{"compound": "GaVO4", "space_group": "I-4", "method": "HSE06", "computed smallest direct gap [eV]": 5.27, "computed Eg (with SOC) [eV]": 5.01}
{"compound": "δ-TaN", "space_group": "Fm-3m", "method": "r2SCAN", "heat of formation [eV per atom]": -0.96, "experimental value": "TaN (hexagonal): formation enthalpy -251 kJ/mol (298 K)"}
{"compound": "GeSe2", "space_group": "Fdd2", "system": "As substitutional on Se", "method": "r2SCAN+rVV10, against HSE06's band edges", "donor transition level below the conduction band minimum [eV]": 1.52, "acceptor ionization energy ΔEA from the valence band edge [eV]": 1.65, "ionisation energy of the defect's deepest level with respect to the closer band edge [eV]": 0.96, "peak emission energy Eem of the defect [eV]": 1.36, "classical capture barrier height in the configuration coordinate diagram [eV]": 1.60}
{"compound": "MgAl2GeN4", "space_group": "I-42m", "method": "HSE06", "computed smallest direct gap [eV]": 4.71, "computed Eg (with SOC) [eV]": 4.70}
{"compound": "CaBi3O6", "space_group": "C2/c", "system": "(100)-oriented surface", "method": "r2SCAN+rVV10", "semilocal IP [eV]": 4.04, "EA (semi-local DFT) [eV]": 2.66}
{"compound": "wurtzite MgTe", "system": "(10-10)-oriented surface", "method": "r2SCAN", "ionization energy [eV]": 6.08}
{"compound": "ordered ZnTe0.25Se0.75", "space_group": "R3m", "method": "r2SCAN", "atomic volume [Å³ per atom]": 24.1}
{"compound": "SrBi2O6", "space_group": "P-31m", "method": "G0W0 with the Bethe-Salpeter equation (from r2SCAN)", "energy of the lowest-lying direct excitonic state at the G₀W₀+BSE level [eV]": 3.11, "computed binding energy of the exciton associated with the optical gap [eV]": 0.40}
{"compound": "Mg2SCl2", "space_group": "P-3m1", "method": "a hybrid's calculation of manganese's light (HSE06 ΔSCF on r2SCAN+U's structure, scaled to measurement)", "Mn²⁺ emission energy [eV]": 1.868}
{"compound": "La2Au2O5(OH)", "space_group": "P1", "method": "r2SCAN", "crystallographic density Dx [g/cm3]": 7.98, "cohesive energy of the solid [eV per atom]": 5.06}
{"compound": "wadsleyite (Mg2SiO4)", "method": "r2SCAN+rVV10", "heat of formation [eV per atom]": -3.10, "experimental value": "formation enthalpy -2139 kJ/mol, or -3.1676 eV/atom (wadsleyite, 298 K)"}
{"compound": "Sr7W16AsO48", "space_group": "P1", "method": "r2SCAN+U", "heat of formation [eV per atom]": -2.35}
{"compound": "HfB12", "space_group": "Fm-3m", "method": "r2SCAN+rVV10", "net magnetic moment μ [μ_B/atom]": 0.00}
{"compound": "ScFePd6", "space_group": "Fm-3m", "method": "r2SCAN", "net magnetic moment μ [μ_B/atom]": 0.53}
{"compound": "Ti6AuGa", "space_group": "Pm-3", "method": "r2SCAN+rVV10", "crystallographic density Dx [g/cm3]": 7.11, "formation energy ΔEcp relative to the most competing phases [meV atom⁻¹]": 0, "cohesive energy of the solid [eV per atom]": 4.92, "total DOS at the Fermi energy [per eV per atom]": 1.00}
{"compound": "SrCu2Sn2", "space_group": "C2/m", "system": "(310)-oriented surface", "method": "r2SCAN+rVV10", "specific surface energy [J m⁻²]": 0.85}
{"compound": "La27Pt17Cu", "space_group": "P1", "system": "(001)-oriented surface", "method": "r2SCAN", "specific surface energy [J m⁻²]": 0.87}
{"compound": "HfCoAs", "space_group": "Pnma", "method": "PBEsol", "rigidity modulus [GPa]": 104, "Young's modulus (Y) [GPa]": 266}
{"compound": "Ni2CuIn", "space_group": "Fm-3m", "method": "r2SCAN", "crystallographic density Dx [g/cm3]": 9.50, "formation energy ΔEcp relative to the most competing phases [meV atom⁻¹]": 67, "cohesive energy of the solid [eV per atom]": 3.94, "total DOS at the Fermi energy [per eV per atom]": 0.60}
{"compound": "Ba3Sb2O8", "space_group": "R-3m", "method": "r2SCAN", "crystallographic density Dx [g/cm3]": 5.69, "formation energy ΔEcp relative to the most competing phases [meV atom⁻¹]": 60, "cohesive energy of the solid [eV per atom]": 4.91}
{"compound": "CaSnO3", "space_group": "R-3", "system": "neutral O vacancy, O-rich", "method": "r2SCAN", "formation energy E_f [eV]": 4.76}
{"compound": "Na2AuAs", "space_group": "Cmcm", "method": "r2SCAN+rVV10", "crystallographic density Dx [g/cm3]": 6.05, "formation energy ΔEcp relative to the most competing phases [meV atom⁻¹]": -78, "cohesive energy of the solid [eV per atom]": 2.84}
{"compound": "AgPd2PtS4", "space_group": "P4_2/m", "method": "r2SCAN", "heat of formation [eV per atom]": -0.38}
{"compound": "Zn2GeSe4", "space_group": "I-42m", "method": "HSE06", "computed smallest direct gap [eV]": 2.53, "computed Eg (with SOC) [eV]": 2.40}